Calculations on the (0001) surface of hcp Zn (space group P63/mmc) (9.8 Å film) with PBE yield an E_surf of 0.33 J/m2. Experimentally, it has a surface energy of 0.4 J/m² (single crystal, (0001) face, 298 K, approximate value, cleavage). Calculations on arsenic-site germanium (Ge_As) in CuAu-I ordered In0.5Ga0.5As (1/16 substitution) with LDA yield a lattice parameter a of 4.105 Å, a lattice parameter c of 5.857 Å, an average distance from the impurity site to the 4 nearest atoms of 2.482 Å and a lattice volume change on a per-atom basis of -0.119 %. With PBEsol, we obtain for the (100) face of GeSiSn (space group No. 12) (H-capped slab of thickness 6.2 Å) a centre-to-centre vertical distance between the film's highest and lowest atoms other than hydrogen of 3.968 Å and a shortest distance between non-H atoms of 2.392 Å. Calculations on Cl4Cr3InO4 (space group No. 25) with r2SCANh yield a calculated Eg of 2.88 eV. Calculations on Al substituting for Si (next to 4 Si) in SiSn (space group P3m1) (1 in 12) with PBEsol yield a substitution energy E_sub of -0.29 eV. Calculations on palladium-site cadmium (Cd_Pd) (site 1 of 3) in alpha-MgPd3 (space group No. 139) (doped with 8.33% cadmium) with LAK (remark: doubtful) yield a density of states within about 0.4 eV of the Fermi energy of 0.457 states/eV per atom. Calculations on a sheet of WMoTe4 (space group Cm) (2 layers) with RPBE (remark: doubtful) yield an E_vac − E_CBM of 3.57 eV. Calculations on ordered LuGa0.5Al0.5O3 (space group No. 12) with PBE+D3 yield a hole eff. mass (directional harmonic avg.) of 2.444 m_e. Calculations on the (11-20) surface of wurtzite MgTe (space group P63mc) (6.8 Å film) with HSE06@PBE yield an E_vac − E_CBM of 2.81 eV. Calculations on VSnS2Se2 (space group C2/m) with vdW-DF2 yield a net spin moment of 0.15 μB per atom. With PBE, we obtain for the (10-10) face of wurtzite HgTe (film thickness 4.0 Å) (remark: doubtful: it includes the strain energy of another functional's geometry) an E_surf of 0.06 J/m2. Calculations on the (001) face of NaTl (space group No. 227) (film thickness 11.2 Å) with PBE yield a workfunction of 2.52 eV. Calculations on a neutral Pb-on-Si antisite in Pb3Si2C (space group I-4m2) (30-atom cell) with PBE yield a density of states within about 0.4 eV of the Fermi energy of 0.241 states/eV per atom. Calculations on Cd5HgSTe5 (space group No. 1) with Stillinger-Weber (force field) yield a volume per atom of 32.3 Å³ per atom. Calculations on t-LaNbO4 with r2SCAN yield a calculated widest band gap in the vicinity of the Fermi level of 4.648 eV and a calculated HOMO-LUMO energy gap ΔEHL of 4.648 eV. In the lab, LaNbO4 (monoclinic fergusonite, C2/c) shows a band gap of 4.35 eV (powder, UV-vis diffuse reflectance). Calculations on the (110) face of thortveitite-type Ge2In2O7 (space group No. 12) (film thickness 5.3 Å) with optB88-vdW yield an E_vac − E_CBM of 6.25 eV.